Computed values

Pb2STe (space group Cmmm); WC (remark: doubtful: it includes the strain energy of another functional's geometry); ΔE relative to the I41/amd configuration -27.80 meV atom⁻¹
alpha-quartz GeO$_{2}$; MN12-SX; calculated direct band gap 5.261 eV; vs expt.: band gap 6.6 eV (hexagonal, quartz type)
U$_{2}$RuGa$_{8}$ (space group P4/mmm, no. 123), under uniaxial strain of +2.4% in the [001] direction; LDA (remark: not the ground state; doubtful); volume per atom 17.5 A^3/atom; vs expt.: unstrained U2RuGa8 (P4/mmm): volume 18.53 Å³/atom (diffraction)
SrV$_{2}$MoO$_{8}$ (space group C2/m, no. 12), -1.5% biaxial strain parallel to (010); HSE; net spin moment 0.17 μB/atom
AgGa$_{3}$AsPSe$_{2}$ (space group P1, no. 1); PET-OMAD-S (machine-learned potential); formation energy from the elements -0.37 eV atom⁻¹
Ni$_{2}$AgCu$_{5}$ (space group C2/m, no. 12), (010) biaxial strain, ε$_{∥}$ = +2%, ε$_{⊥}$ = 0; GGA-PBEsol; net spin moment 0.02 μB/atom
ZrAl3-type Pd$_{3}$In, -0.5% biaxial strain parallel to (001); r²SCAN; unit-cell parameter a 4.069 angstrom; c-axis length 15.48 angstrom; density ρ 11.26 g cm⁻³; mean nearest-neighbor separation 2.800 angstrom; shortest Pd–neighbor distance in the first coordination shell 2.795 angstrom; maximum first-shell bond length around palladium 2.877 angstrom
V$_{3}$Ga (space group P6$_{3}$/mmc, no. 194); PBEsol+DMFT; calculated electronic band gap 0.00 eV; vs expt.: V3Ga (β, Cr3Si type, Pm-3n): band gap 0 eV (a metal, no gap)
4H-Ge, under uniaxial strain of +2% in the [0001] direction; r²SCAN; unit-cell parameter a 3.994 angstrom; c-axis length 13.41 angstrom; density ρ 5.208 g cm⁻³; mean nearest-neighbor separation 2.460 angstrom; shortest Ge–neighbor distance in the first coordination shell 2.460 angstrom; maximum first-shell bond length around germanium 2.507 angstrom; vs expt.: unstrained Ge (4-layer polytype, P63/mmc): a = 3.99, c = 13.107 Å (powder X-ray diffraction refinement); unstrained Ge (α, Fd-3m): density 5.32 g/cm³
TiNi$_{5}$ (space group Cmmm, no. 65); SevenNet-l3i5 (machine-learned potential); Voigt–Reuss–Hill shear modulus 65.40 GPa; modulus of elasticity (Hill average) 175.4 GPa; VRH Poisson's ratio 0.341; longitudinal wave speed c$_{L}$ in a polycrystal 5.714 km/s; transverse wave speed c$_{T}$ in a polycrystalline solid 2.808 km/s; θ$_{D}$^el 417.2 K
C$_{6}$H$_{4}$BCl$_{3}$N$_{2}$Se (space group C2/m, no. 12), pressure: 6 GPa; LDA; electron band mass 2.53 mₑ
TeI (space group P-1); r2SCAN+D3(BJ); electron band mass 0.32 mₑ